Compound & Space group & Case & measured & Functional & Result \\
\hline
ordered Hf0.8Zr0.2Se2 & - & nanosheet, biaxially strained in plane by +3% & - & HISS+SOC & calculated lowest direct bandgap 2.391 eV \\
calcium carbide (CaC2) & I4/mmm & biaxial ε_∥ = -3.6%, (110) plane & - & GW (G0W0@PBE) & calculated lowest direct bandgap 3.827 eV \\
BiTe2Cl4 & P-1 & - & - & HSE06+D3 & calculated lowest direct bandgap 1.829 eV \\
ordered Cu2HgSi0.5Ge0.5S2Se2 & P1 & 2 GPa & - & DFT-HSE06 & calculated lowest direct bandgap 1.157 eV \\
MgYAsO & P4/nmm & - & - & DFT-HSE06 & calculated lowest direct bandgap 1.896 eV; m_h* (harmonic average over directions) 0.450 mₑ \\
AlGa3N3P & R3m & - & - & B3PW91 & calculated lowest direct bandgap 1.321 eV \\
Bi2O2Se & I4/mmm & +0.75% uniaxial strain along [100] & - & DFT-r2SCAN & calculated lowest direct bandgap 1.688 eV \\
Bi2SnMg & I-42d & 6 GPa & - & revPBE0 & calculated lowest direct bandgap 0.861 eV \\
rock salt barium sulfide & Fm-3m & biaxial ε_∥ = +1.6%, (111) plane & unstrained BaS (NaCl structure, Fm-3m): smallest direct gap 3.94 eV (2 K, at X) & QSGW & calculated lowest direct bandgap 4.278 eV \\
SrTeF6 & C2/m & - & - & DFT-HSE06 & calculated lowest direct bandgap 5.671 eV \\
ordered Mg0.25Hg0.25Zn0.5Te & Amm2 & biaxial ε_∥ = -1%, (010) plane & - & MN12-SX & calculated lowest direct bandgap 1.362 eV \\
SbGaO3 & R3m & - & - & vdW-DF3-opt1 & calculated lowest direct bandgap 3.349 eV \\
B4PAsSb2 & Pmm2 & - & - & DFT-HSE06 & calculated lowest direct bandgap 0.918 eV \\
Sc2Bi2Sb2Se9 & Cm & - & - & HSE06+D3(BJ) & calculated lowest direct bandgap 1.437 eV \\
beta-CuCNS & R3m & -3% biaxial strain in the (10-10) plane & CuCNS (rhombohedral beta-CuCNS, R3m): smallest direct gap 3.84 eV (film, UV-vis absorption) & DFT-HSE06 & calculated lowest direct bandgap 3.279 eV \\
InCs2Cl5 & P4/mmm & - & - & DFT-HSE06 & calculated lowest direct bandgap 4.405 eV \\